Compound & Space group & Case & Theory & Remark & Result & experimental value \\
\hline
rutile O$_{2}$Ti & P4$_{2}$/mnm & uniaxial strain ∥ [100]: +1% & rigid-ion Morse (force field) & - & strain energy E$_{s}$ 0.838 meV/atom; uniaxial stress (tension positive) 2.553 GPa & - \\
orthorhombic CuSn$_{4}$ & Ccce & under biaxial strain of -2% in the (001) plane & GGA-PBE & - & strain energy E$_{s}$ 6.617 meV/atom; mean in-plane stress σ$_{∥}$ (positive = tensile) -1.897 GPa & - \\
Pb2HfSnO6 & P4/mmm & - & GGA-PBEsol & - & enthalpy of formation -1.99 eV atom⁻¹ & - \\
Br$_{2}$Co & - & nanosheet & LDA & doubtful & average two-dimensional elastic modulus E$_{2D}$ 44.97 N/m & - \\
MAX-phase CGaTa$_{2}$ & - & uniaxial strain ∥ [0001]: +0.5% & GGA-PBEsol & - & D(E) averaged from about 0.2 eV below to about 0.2 eV above E$_{F}$ 0.387 states/eV per atom & - \\
SiGe & Cm & +3% uniaxial strain along [100] & GGA-PBEsol & doubtful: the gap is so narrow that the bands may be crossed or inverted & theoretical direct band gap 0.176 eV & - \\
hexagonal Cr$_{6}$InP$_{4}$ & P$\bar{6}$m2 & - & GGA-PBE & - & max. atomic spin moment m$_{s}$ 1.020 Bohr magnetons & - \\
cubic CuO$_{6}$Sr$_{2}$W & Fm$\bar{3}$m & - & LDA & - & volume 11.9 Å³/atom & CuO6Sr2W (I4/m): volume 12.32 Å³/atom (diffraction) \\